DFT results

## Bi2P4O13 in C2/c
r2SCAN+rVV10 results
mean atomic volume: 13.6 Å3/atom
measured: volume = 13.81 Å³/atom (diffraction)

## Cs3As2Cl9 in Pnma
r2SCAN+rVV10 results
mean atomic volume: 29.2 Å3/atom

## Gd3Sb5O12 in I-43m
r²SCAN results
mean atomic volume: 16.1 Å3/atom
measured: volume = 15.99 Å³/atom (diffraction)

## PbMg15Ge8Si8N32 in P1
r2SCANh results
mean atomic volume: 11.2 Å3/atom

## lithium manganese iodide (LiMn2I6) in P-31m
r2SCAN+rVV10 results
mean atomic volume: 32.4 Å3/atom

## magnesium mercury telluride (Mg2HgTe3) in I-4m2
r²SCAN results
mean atomic volume: 34.4 Å3/atom

## titanium cadmium oxide (Ti3Cd3O) in Fd-3m
PBEsol results
mean atomic volume: 15.8 Å3/atom

## Sc2PtSi3 in P21/m
r²SCAN results
mean atomic volume: 16.2 Å3/atom

## Pd5Te2 in C2/m
r2SCAN+rVV10 results
mean atomic volume: 17.2 Å3/atom

## cesium calcium chloride (Cs2CaCl4) in I4/mmm
r2SCAN+rVV10 results
mean atomic volume: 34.8 Å3/atom

## intermetallic Ti7Sn4 in R-3m
r2SCAN+rVV10 results
mean atomic volume: 19.0 Å3/atom

## intermetallic PrNi in Cmcm
r²SCAN results
mean atomic volume: 22.3 Å3/atom
measured: volume = 22.06 Å³/atom (diffraction)

## Nb5P4 in I4/m
r²SCAN results
mean atomic volume: 17.9 Å3/atom

## nickel cobalt sulphide in Fd-3m
r²SCAN results
mean atomic volume: 14.4 Å3/atom

## copper hafnium telluride (Cu4HfTe4) in P-43m
r²SCAN results
mean atomic volume: 24.7 Å3/atom

## Gd5Pt2Sb in I4/mcm
r²SCAN results
mean atomic volume: 26.6 Å3/atom

## Bi4As2Se3 in P-3m1
r2SCAN+D4 results
mean atomic volume: 28.9 Å3/atom

## strontium calcium oxide (Sr4CaO5) in I4/m
r²SCAN results
mean atomic volume: 16.5 Å3/atom

## magnesium thioindate in Imma
LDA results
mean atomic volume: 21.3 Å3/atom
measured: MgIn2S4 (Fd-3m): volume = 21.80 Å³/atom (diffraction)

## zirconium tin oxide (Zr2SnO6) in C2/m
r2SCAN+U results
mean atomic volume: 11.6 Å3/atom

## intermetallic LiRhIn2 in Fm-3m
PBEsol results
mean atomic volume: 16.6 Å3/atom

## intermetallic Hf3MnFe8 in P3m1
r²SCAN results
mean atomic volume: 14.0 Å3/atom

## CdSb2Se4 in C2/m
r²SCAN results
mean atomic volume: 30.7 Å3/atom

## SrCuSn3 in Cmmm
r²SCAN results
mean atomic volume: 26.1 Å3/atom

## magnesium zinc sulfide (MgZn2S3) in Fdd2
r²SCAN results
mean atomic volume: 20.6 Å3/atom

## intermetallic MnFe2Co in I4/mmm
r²SCAN results
mean atomic volume: 11.7 Å3/atom

## W2CuAl5 in P4/mmm
PBEsol results
mean atomic volume: 14.4 Å3/atom

## Pd6SnBi2 in I4mm
r²SCAN results
mean atomic volume: 19.3 Å3/atom

## CeHf3O8 in P-1
HSE06 results
mean atomic volume: 12.2 Å3/atom

## intermetallic Au2CdZn in P4/mmm
r²SCAN results
mean atomic volume: 17.2 Å3/atom

## Ti8GaC4 in I4/m
PBEsol results
mean atomic volume: 13.0 Å3/atom

## cobalt gallium aluminum fluoride (Co3Ga6Al18F) in P-6, nonmagnetic calculation
r²SCAN results
mean atomic volume: 15.7 Å3/atom